With PBEsol+D3(BJ)-ATM, we obtain for orthorhombic ordered Cd0.25Zn0.75S0.75Se0.25 [Pmm2, orthorhombic] a transverse elastic wave velocity in the polycrystal of 2.374 km s⁻¹ and a Debye temperature (elastic) of 288.8 K. Calculations on L12 Co3Ta (-0.75% biaxial strain in the (001) plane) with rev-vdW-DF2 yield a V/N of 12 Å³/atom. Experimentally, unstrained Co3Ta (Pm-3m) has a volume of 12.36 Å³/atom (diffraction). Calculations on Ta3Li2 [I4/mmm] (on the lattice of Ta3Cu2) with hybrid DFT (HSE06) yield a lowest optical phonon frequency at Γ (imaginary shown as negative) of 94.12 cm⁻¹. Calculations on hexagonal In3Co2Ti3 [P-62m, hexagonal] (on the lattice of Zr3Co2In3) with DFT-LDA yield a N(E) within ~0.2 eV of EF of 0.741 states/eV per atom. With PET-OMAD-S (machine-learned potential), we obtain for B6AsN5 [P31m] an E_f of -0.7 eV atom⁻¹. Calculations on MgZr [P-3m1] with TM yield a N(E) within ~0.2 eV of EF of 0.715 states/eV per atom. Calculations on monoclinic ScYNa2S4 [P2/m, monoclinic] with DFT (PBEsol) yield a V/N of 21 Å³/atom. With DFT (PBEsol), we obtain for tetragonal VZn2AcN4 [I-42m, tetragonal] a second-order elastic constant C13 of 113.1 GPa, a second-order elastic constant C33 of 149.1 GPa, a second-order elastic constant C44 of 54.04 GPa, a Voigt-Reuss-Hill Poisson ratio ν_VRH of 0.341, a longitudinal sound velocity vl (polycrystalline) of 5.360 km s⁻¹ and a transverse elastic wave velocity in the polycrystal of 2.631 km s⁻¹.